First-principles data

CaNi2O4 in I41/a by r²SCAN => enthalpy of formation -1.66 eV per atom
ZrWSi in Ima2, (010) face, 12.5 Å film by WC (remark: doubtful: it includes the strain energy of another functional's geometry) => surface energy per unit area 2.90 J/m^2
Fe2Ga3Al3 in P2/m, Li-on-Ga substitution (site 2 of 3), 1 in 12 by PBE => unit-cell parameter a 6.290 Å, b-axis length 6.342 Å, lattice parameter c 6.385 Å, average distance from the impurity site to the 2 nearest atoms 2.571 Å, per-atom volume change ΔV/V0 -0.383 %
1T-hafnium diselenide in P-3m1, 2D form, 4 layers by r2SCAN+rVV10 => conduction band minimum below the vacuum level 5.12 eV
InGaAl4P4As2 in C2 by r²SCAN => average distance d_avg from Ga to the 4 nearest atoms 2.407 Å, average distance d_avg from In to the 4 nearest atoms 2.559 Å
InGaPAs in R3m, (11-20) face, 8.1 Å film by PBE+D3(BJ) (remark: doubtful: it includes the strain energy of another functional's geometry) => surface energy per unit area 0.69 J/m^2
Ta2NbN3 in P-62m by r²SCAN => N(E) within ~0.4 eV of EF 0.099 states/eV per atom
Pt2STe2Se in P3m1 by LDA => enthalpy of formation -0.35 eV per atom
rutile vanadium dioxide, Cl-on-O substitution, 1 in 16 by PBE+rVV10L => N(E) within ~0.4 eV of EF 0.501 states/eV per atom, spin polarization near EF 65.02 %, cell spin magnetic moment 7.031 μB, largest on-site spin moment 1.246 μB
TaWMo in Fmm2, (010) face, 11.5 Å film by PET-OMat-S (machine-learned potential) => surface energy per unit area 2.81 J/m^2
Zn5S4Se in I-4, neutral Zn vacancy (next to 3 S and 1 Se), 30-atom cell by WC (remark: doubtful: the moment doesn't fit the electron count, so bands are partly filled on this k-mesh) => cell spin magnetic moment 0.933 μB, largest on-site spin moment 0.118 μB
aluminum arsenide (AlAs), neutral Al vacancy defect, 32-atom cell, Al-rich by PBE (remark: doubtful: it includes the strain energy of another functional's geometry) => defect formation energy 3.94 eV
Mo2Ag2Cu in I4mm, neutral Ag-on-Cu antisite, 25-atom cell by r²SCAN => N(E) within ~0.4 eV of EF 0.688 states/eV per atom
Pb2WO5 in C2/m by optB88-vdW => theoretical maximum bandgap in the neighbourhood of the Fermi energy 3.033 eV, theoretical energy separation between the highest filled and lowest empty states 3.033 eV [experiment: band gap = 3.9 eV (powder, UV/Vis reflectance absorption edge)]
silver chloride (AgCl) in P63mc, (10-10) face, 7.3 Å film by PBEsol => conduction band minimum below the vacuum level 4.77 eV [experiment: AgCl (Fm-3m): electron affinity = 3 eV]
WMo3Se8 in Pmm2, neutral antisite Mo on the Se sublattice (site 1 of 4), 24-atom cell by HSE06 => theoretical maximum bandgap in the neighbourhood of the Fermi energy 0.885 eV, theoretical energy separation between the highest filled and lowest empty states 0.885 eV, largest on-site spin moment 2.146 μB
6H-zinc sulfide, Ag-on-Zn substitution (site 2 of 3), 1 in 18 by r²SCAN (remark: doubtful) => cell spin magnetic moment 0.123 μB, largest on-site spin moment 0.022 μB
cadmium telluride (CdTe), (110) face, 9.1 Å film by PBE => surface energy per unit area 0.20 J/m^2
Sr2Cu6P5 in I4/mmm, (101) face, 4.1 Å film by r2SCAN+D4+SOC => N(E) within ~0.2 eV of EF 0.243 states/eV per atom
AuIn2Sb2 in P2/c by r²SCAN => theoretical bandgap energy 0.00 eV
Fe3Co4Ni5 in Pm by PBE => N(E) within ~0.4 eV of EF 0.824 states/eV per atom, spin polarization near EF -52.55 %, largest on-site spin moment 2.731 μB
InGaP2 in P3m1, (11-20) surface, 6.0 Å film by HSE06@PBE => theoretical direct band gap 2.091 eV [experiment: bulk Ga0.5In0.5P (alloy, F-43m): band gap = 1.98 eV]
Ni2PAs in C2/m, neutral antisite As on the P sublattice, 32-atom cell by PBEsol => mean outward relaxation of the nearest neighbours around the defect 0.114 Å, maximum host-atom displacement 0.187 Å
InGa2SbAs2 in P3m1, (11-20) face, 4.3 Å film by HSE06 => theoretical direct band gap 2.172 eV
Ti2CO2 in I-4m2, 2D form, 2 layers by LDA => conduction band minimum below the vacuum level 6.11 eV
HfNiGeSi in Pmn21, (100) face, 3.9 Å film by LDA => work function φ 4.72 eV
Zr2FeCo3 in R-3m, Na-on-Zr substitution, 25% Na by vdW-DF-cx => N(E) within ~0.4 eV of EF 1.118 states/eV per atom, spin polarization near EF -30.90 %, cell spin magnetic moment 7.91 μB, largest on-site spin moment 2.130 μB
Sc2InN3 in Immm, (010) face, 4.6 Å film by HSE06 => conduction band minimum below the vacuum level 1.99 eV
calcium magnesium silicide (CaMgSi) in Pnma, (001) face, 16.5 Å film by PBEsol => IP 2.61 eV
GaAl2P3 in Imm2 by LDA => volume per atom 20.1 Å^3/atom
Ni3Si in Pm-3m, (111) surface, 8.0 Å film by RPBE => N(E) within ~0.2 eV of EF 1.020 states/eV per atom
Ti3TaAl8 in Cm by PBEsol => unit-cell parameter a 7.795 Å, b-axis length 7.946 Å, lattice parameter c 6.361 Å